{"compound": "Ta3Sn", "space_group": "Pm-3n", "experiment": "volume = 18.36 Å³/atom (diffraction)", "method": "HSEsol", "atomic volume [Å³ per atom]": 18}